In experiments on MgSe (zinc blende, F-43m) at ambient pressure, the band gap is 4.05 eV (300 K). When NaCl-type MgSe (external pressure of 3 GPa) is calculated with HSE, the computed smallest direct gap is 3.870 eV.
Measurements on Ga0.5In0.5Sb (alloy, F-43m) find a band gap of 0.34 eV. When InGaSb2 in R3m is calculated with HISS (remark: doubtful), the computed smallest direct gap is 0.554 eV.
We ran HSE on Sr2WCO6 in P-1 and found that its computed smallest direct gap is 2.671 eV, its shear modulus (Hill average) is 46.59 GPa, its Young's modulus (Hill average) is 125.8 GPa, its Poisson's ratio (Hill average) is 0.350, its longitudinal speed of sound in a polycrystal is 5.591 km/s and its transverse speed of sound in a polycrystal is 2.685 km/s.
When Zn2SeCl2 in P-3m1 (at the lattice parameters of Zn2SCl2) is calculated with M06-SX, the computed smallest direct gap is 2.763 eV.
We ran HSE on NaFe2IO6 in R3 and found that its computed smallest direct gap is 3.362 eV and its largest spin moment on one atom is 4.068 μB.
When Li3LaSb2 in P-3m1 is calculated with GGA-PBEsol (remark: doubtful: the gap is so narrow that the bands may be crossed or inverted), the computed smallest direct gap is 0.611 eV.
When In5P4Sb in I-4m2 is calculated with GW (G₀W₀@r2SCAN), the computed smallest direct gap is 0.713 eV.
When Y3Sc2GaN6 in P4/mmm is calculated with HSE12, the computed smallest direct gap is 1.521 eV, the shear modulus (Hill average) is 139.2 GPa, the Young's modulus (Hill average) is 335.6 GPa, the elastic constant C11 is 381.5 GPa, the elastic constant C12 is 76.77 GPa and the elastic constant C13 is 107.8 GPa.
Experiment gives SiO2 (P42/mnm) at ambient pressure an optical gap of 8.75 eV (single crystal, 290 K, optical absorption threshold). When orthorhombic tridymite (SiO2) in C222_1 (external pressure of 1.5 GPa) is calculated with HSE, the computed smallest direct gap is 7.577 eV.
When In2SSe2 in Cm is calculated with HSEsol, the computed smallest direct gap is 1.124 eV.
When RbKAu2SeS in Amm2 (under biaxial strain of +0.5% in the (001) plane) is calculated with rev-vdW-DF2, the computed smallest direct gap is 2.023 eV.
In experiments on BN (hexagonal (layered), P63/mmc), the smallest direct gap is 6.42 eV (film, 300 K, photocurrent excitation spectroscopy). We ran HSE on r-BN in R3m (external pressure of 1.5 GPa) and found that its computed smallest direct gap is 6.138 eV.
When Rb2ThAu2Se4 in C2/m (on the lattice of Rb2ThAu2Te4) is calculated with r2SCAN+SOC, the computed smallest direct gap is 1.268 eV.
When Ca2CdO3 in Immm is calculated with HSE, the computed smallest direct gap is 4.111 eV.
We ran HSE on Cd4MgS4Se in R3m and found that its computed smallest direct gap is 1.843 eV.
We ran MS0 on MgTa2S6 in C2/m and found that its computed smallest direct gap is 1.828 eV.
When PbSn2Te3 in Immm is calculated with r²SCAN, the computed smallest direct gap is 0.371 eV.
We ran DD-RSH-CAM on MgZn4SeTe4 in R3m and found that its computed smallest direct gap is 2.112 eV.
When Na2LiTaS4 in P-42m is calculated with GGA-PBEsol, the computed smallest direct gap is 3.275 eV.
In the lab, Ca3GeO (Imma) shows a band gap of 0.8 eV (powder, diffuse reflectance). We ran HSE on cubic antiperovskite Ca3GeO in Pm-3m and found that its computed smallest direct gap is 0.507 eV.
We ran r2SCAN+D3(BJ) on Ge3Ga3Sb3SeS2 in P31m (+2% uniaxial strain along [11-20], other dimensions held) and found that its computed smallest direct gap is 0.690 eV.
When BaGa2Te4 in Cccm is calculated with HSE, the computed smallest direct gap is 1.433 eV.
When MgZnO2 (alloy, P63mc) is measured, the band gap is 4.5 eV (film). When MgZnO2 in P63mc (at 1.5 GPa) is calculated with GGA-PBEsol, the computed smallest direct gap is 1.684 eV.
As measured, AlAs (zincblende, F-43m) has a smallest direct gap of 3.03 eV (300 K, excitonic gap, photoluminescence). We ran MS2 on AlAs in P4_2/mnm and found that its computed smallest direct gap is 1.980 eV.